DFT-r2SCAN gives K3Ta2NbO9 (P4/mmm) (+2.25% shear strain between [100] and [001]) a calculated direct gap E_g,dir of 2.603 eV.
DFT-PBE gives cubic SrVO3 (Pm-3m) (-1.5% isotropic strain within the (110) plane) (remark: doubtful) a spin polarization near the Fermi level of 14.53 %, a highest spin moment of any atom of 0.306 μB and a ΔE vs. the undeformed cell of 6.352 meV/atom.
DFT-PBE gives Te2MoO9 (P-3m1) (remark: doubtful: the gap is so narrow that the bands may be crossed or inverted) a calculated energy gap of 0.11 eV.
When unstrained Ge2N2O (Cmc21) is measured, the volume is 13.68 Å³/atom (diffraction). CHGNet 0.3.0 (machine-learned potential) predicts that Ge2N2O (Cc) ([010] axis strained uniaxially by +1%) has a mean atomic volume of 13.7 Å3/atom.
DFT-r2SCAN predicts that HfWO5 (Pmn21) has a conduction-band effective mass of 0.77 m_0.
DFT-r2SCAN predicts that CoNi3GeSi3 (Pm) has a density of states within about 0.2 eV of the Fermi energy of 0.273 states/eV per atom.
AM05 gives In4P2AsSb (P-42m) a mean atomic volume of 28.5 Å3/atom.
DFT-HSE06 predicts that Rb2CsScF6 (I4/m) (-1.2% isotropic strain within the (110) plane) has a calculated energy gap of 8.14 eV.
DFT-HSE06 gives eitelite Na2MgC2O6 a calculated direct gap E_g,dir of 6.601 eV.
Experimentally, SnO2 (P42/mnm) has a volume of 11.92 Å³/atom (diffraction). PBEsol+U predicts that SnO2 (P42/nmc) has a mean atomic volume of 11.4 Å3/atom.
DFT-PBE gives NbCu (P4/nmm) a formation energy per atom of 0.14 eV atom⁻¹.
r²SCAN+rVV10 gives AlB3N2P2 (Imm2) a calculated energy gap of 1.29 eV.